Calculated properties

Experiment gives unstrained SnO2 (P42/mnm) a highest zone-centre phonon of 781 cm⁻¹ (Raman). With DFT-r2SCAN, we obtain for cassiterite (SnO2) ((110) biaxial strain, ε = +1.2%) (remark: without LO-TO splitting) an ω_max(Γ) of 744 1/cm.